Calculated properties

With r²SCAN, we obtain for V_{P}^{0} in Ga4PN3 in P-43m (64-atom cell, from the pure elements) a formation energy of 1.91 eV.

Calculations on a sheet of WS2 with PBE yield a calculated widest gap near the Fermi level of 1.969 eV and a calculated gap between filled and empty levels of 1.969 eV.

When CsAsF6 (R-3) is measured, a = 7.723 Å (single crystal, single-crystal X-ray diffraction). Calculations on CsAsF6 in R-3 with r²SCAN (remark: doubtful) yield a lattice constant a of 7.656 Å.

Calculations on CoAu in P4/mmm with EAM (force field) yield a shear modulus (Hill average) of 48.74 GPa, a Young's modulus (Hill average) of 133.9 GPa, an energy of mixing from Au and Co in the Fm-3m structure of -42.88 meV/atom, a Poisson's ratio (Hill average) of 0.374, a longitudinal speed of sound in a polycrystal of 4.000 km/s and a transverse speed of sound in a polycrystal of 1.794 km/s.